Calculations on SbGa2PAs2 [Cm] with r²SCAN yield a computed E<sub>g</sub> of 0.00 eV.
As measured, AgSbS2 (C2/c) has a band gap of 1.7 eV (miargyrite). With PBE+D3, we obtain for alpha-AgSbS<sub>2</sub> [C2/c] a computed E<sub>g</sub> of 1.35 eV.
With B3LYP, we obtain for TiZrN<sub>2</sub>Cl<sub>2</sub> [Pmm2] a computed E<sub>g</sub> of 2.44 eV.
With DFT-LDA, we obtain for Cd<sub>2</sub>AsI [R3m] a computed E<sub>g</sub> of 0.00 eV.
With r²SCAN, we obtain for FeS<sub>2</sub> [Pnnm] (cell parameters taken from FeSe<sub>2</sub>) a computed E<sub>g</sub> of 0.98 eV.
With HSE06@PBE, we obtain for Ba<sub>3</sub>PBi [P-6m2] a computed E<sub>g</sub> of 0.74 eV.
Calculations on TaNbN2 [Pmma] (+0.5% uniaxial strain along [010]) with GGA-PBE yield a computed E<sub>g</sub> of 0.00 eV.
With AM05, we obtain for Cd2ZnS3 [I-4m2] a computed E<sub>g</sub> of 1.47 eV.
With GGA-PBE, we obtain for VTiO<sub>4</sub> [P-42<sub>1</sub>m] (ε_[001] = -3%, uniaxial) a computed E<sub>g</sub> of 0.00 eV.
With GGA-PBEsol, we obtain for CdBaSb<sub>2</sub> [I4/mmm] a computed E<sub>g</sub> of 0.00 eV.
With r²SCAN, we obtain for Ti<sub>9</sub>ZrGe<sub>6</sub> [Amm2] (+1.6% (010) biaxial strain) a computed E<sub>g</sub> of 0.00 eV.
Calculations on MnVTi [Imma] (cell parameters taken from ZrVMn) with LDA (VWN) yield a computed E<sub>g</sub> of 0.00 eV.
With GW (G₀W₀@PBE), we obtain for GaAl2Sb3 [P3m1] (at 2 GPa) a computed E<sub>g</sub> of 1.18 eV.
Calculations on O1-NiO2 [P-3m1] (+1.5% biaxial strain in the (0001) plane) with LDA (VWN) yield a computed E<sub>g</sub> of 0.60 eV.
Calculations on a sheet of Zr2SSe3 with GGA-PBEsol yield a computed E<sub>g</sub> of 0.51 eV.
Calculations on Pb<sub>3</sub>CaSr<sub>2</sub>O<sub>9</sub> [Cmmm] (cell parameters taken from Sr<sub>2</sub>CaRu<sub>3</sub>O<sub>9</sub>) with DFT-LDA yield a computed E<sub>g</sub> of 0.60 eV.
Measurements on HgSe (F-43m) find a band gap of 0.0 eV (zero-gap material). With AM05, we obtain for cinnabar-type HgSe a computed E<sub>g</sub> of 0.56 eV.
With GGA-PBE, we obtain for Sc2GaAlO6 [R3] (on the lattice of Sc2InAlO6) a computed E<sub>g</sub> of 3.61 eV.
With DFT-LDA, we obtain for YSi<sub>2</sub>VO<sub>8</sub> [I-4m2] (cell parameters taken from InSi<sub>2</sub>VO<sub>8</sub>) a computed E<sub>g</sub> of 1.01 eV.
Calculations on ReWMo2O12 [I4mm] with GGA-PBE yield a computed E<sub>g</sub> of 0.00 eV.
With revPBE+D3(BJ), we obtain for MgZnAsI [P3m1] a computed E<sub>g</sub> of 0.64 eV.
With RPBE, we obtain for LaAsO4 [Cmc21] a computed E<sub>g</sub> of 1.97 eV.
Calculations on HfZrGeN [R3m] (ε_[0001] = +3%, uniaxial) with PW91 yield a computed E<sub>g</sub> of 0.00 eV.
Calculations on SnSiO4 [P2] (+0.75% uniaxial strain along [010]) with GGA-PBE yield a computed E<sub>g</sub> of 2.59 eV.
With DFT-LDA, we obtain for CuSn<sub>3</sub>O<sub>4</sub> [P4mm] a computed E<sub>g</sub> of 0.00 eV.
With PBE0, we obtain for ScGe<sub>2</sub>SbTe<sub>5</sub> [P3m1] a computed E<sub>g</sub> of 1.29 eV.
With WC, we obtain for Sr<sub>3</sub>BaF<sub>8</sub> [R-3m] (+1% (0001) biaxial strain) a computed E<sub>g</sub> of 6.83 eV.
Experimentally, InP (P63mc) has a band gap of 1.42 eV (nanostructure, 300 K, photoluminescence). Calculations on wurtzite InP [P6<sub>3</sub>mc] (+2% (0001) biaxial strain) with GW (G₀W₀@PBE) yield a computed E<sub>g</sub> of 1.18 eV.
Calculations on a 2D sheet of HfSe<sub>2</sub> (ε<sub>biax</sub> = +2% in plane) with HSE yield a computed E<sub>g</sub> of 1.47 eV.
Calculations on ZrSiC<sub>2</sub> [P6<sub>3</sub>mc] ((0001)-plane biaxial strain: +3%, cell clamped out of plane) with GW (G₀W₀@PBEsol) yield a computed E<sub>g</sub> of 1.28 eV.
With HSE06@PBE, we obtain for AsTaBr<sub>8</sub> [P2/m] (cell parameters taken from SbTaBr<sub>8</sub>) a computed E<sub>g</sub> of 1.36 eV.
In the lab, MgGeN2 (Pna21) shows a band gap of 4.28 eV (film, optical transmittance). With PBE+D3+SOC, we obtain for MgGeN<sub>2</sub> [R-3m] (ε_[0001] = -1.6%, uniaxial) a computed E<sub>g</sub> of 2.19 eV.